At the BLYP level, HfNi2Si2 [#139] shows a cell volume per atom of 14.2 Å³/atom.
According to r2SCAN+D3(BJ)-ATM, AgScGa [#194] has a cell volume per atom of 18.1 Å³/atom.
According to LDA, BaMgZnAl [#216] (under an applied pressure of 1.5 GPa) has a cell volume per atom of 23.2 Å³/atom.
At the r²SCAN level, ZnNbF6 [P312] (at 5 GPa) shows a cell volume per atom of 11.8 Å³/atom.
At the PET-OMat-S (machine-learned potential) level, V8Au [#139] shows a heat of formation of -0.05 eV atom⁻¹.
At the PET-OMAD-S (machine-learned potential) level, HfAlSi [#189] shows a heat of formation of -0.53 eV atom⁻¹.
According to GGA-PBEsol, Ru2CoAl3 [Cmmm] has an elastic Debye temperature θD of 551.2 K.
According to HSE06, ordered Hg0.4Cd0.6S0.8Se0.2 [#160] (at the lattice parameters of Hg2Zn3S4Se) has a theoretical minimum direct band gap of 0.955 eV.
According to r²SCAN, In3Ga2P2Sb3 [R3m] has a cell length a of 4.331 Å, a length of lattice vector c of 53.40 Å, a mass per unit volume of 5.231 g cm⁻³ and an avg. NN distance rNN of 2.613 Å.
According to GGA-PBEsol, MgP2 [#33] has a CBM effective mass of 0.49 m₀.
According to HSE06, ordered Cd0.5Zn0.5SiAs2 [#82] ((100) biaxial strain, ε = -1%) has a cell volume per atom of 22.6 Å³/atom.
At the PET-OMat-S (machine-learned potential) level, Mg2GeO4 [#74] (+1% axial strain in the [001] direction) shows a frequency of the lowest Γ-point optical mode (negative values denote imaginary frequencies) of 159.0 1/cm.
According to PET-MAD-S 1.6 (machine-learned potential), RbPbSbBr4Cl2 [#5] has a cell volume per atom of 39.2 Å³/atom.
At the BEEF-vdW level, Ti3Si4C7 [R3m] (+2% biaxial strain in the (10-10) plane, other dimensions held) shows a theoretical energy gap of 0.76 eV.
According to HSE06, ordered Mg0.75Hg0.25S [#215] (under an applied pressure of 1 GPa) has a theoretical energy gap of 3.05 eV.
According to r2SCAN+D3(BJ), Mg6TeS5 [Cm] has a highest zone-center phonon frequency of the computed cell of 404.9 1/cm and a mixing enthalpy with respect to R-3m MgTe and R-3m MgS of 10.96 meV atom⁻¹.
At the LDA level, V2MoCr [Fm-3m] (+1.5% uniaxial strain along [110]) shows a near-Fermi-level density of states (DOS, window half-width ≈ 0.2 eV) of 0.731 states/eV per atom, an average band velocity magnitude at EF of 5.745 10⁵ m/s, a total energy per atom referenced to zero strain of 1.540 meV atom⁻¹ and an axial stress under uniaxial loading (tensile positive) of 2.381 GPa.
According to v2-sregTM, CaMgSi [#129] (remark: doubtful: the gap is so narrow that the bands may be crossed or inverted) has a theoretical energy gap of 0.13 eV. As measured, CaMgSi (Pnma) has a band gap of 0.26 eV (photoemission).
According to v2-sregTM, VAg2 [#63] (remark: not the ground state) has a near-Fermi-level density of states (DOS, window half-width ≈ 0.2 eV) of 0.706 states/eV per atom, a spin polarisation in the vicinity of the Fermi level of 38.91 % and a maximum local spin moment of 1.615 μB.
According to GGA-PBEsol, Sc2HfN2 [R-3m] has a frequency of the lowest Γ-point optical mode (negative values denote imaginary frequencies) of 161.6 1/cm, a 300 K lattice-scattering resistivity in the basal plane of 22.49 micro-ohm cm, a phonon-limited resistivity along the c axis at room temperature of 48.58 micro-ohm cm, a λe-ph of 0.184 and an average distance an electron travels between collisions at room temperature of 11.20 nm.
At the GGA-PBEsol level, Ag4CaP2 [#166] shows a bulk modulus B of 82 GPa.
At the HSE06 level, Ba2SnO4 [#69] (at the lattice parameters of Sr2SnO4) shows a theoretical energy gap of 5.13 eV.
At the PET-OMAD-S (machine-learned potential) level, ordered Al0.5In0.5N [#115] shows a mean phonon thermal conductivity κph at a temperature of 300 K of 97.75 W m-1 K-1, a lattice thermal conductivity perpendicular to the c axis at room temperature of 114.2 W m-1 K-1, a lattice thermal conductivity parallel to c (300 K) of 64.74 W m-1 K-1 and an average κL at room temperature (isotopically pure) of 98.77 W m-1 K-1.
At the GAM level, NaInH4 [#63] (remark: doubtful: it relaxed to a cell whose proportions differ from the given one's by over 8%) shows a hole conductivity effective mass (directional harmonic mean) of 1.310 m₀.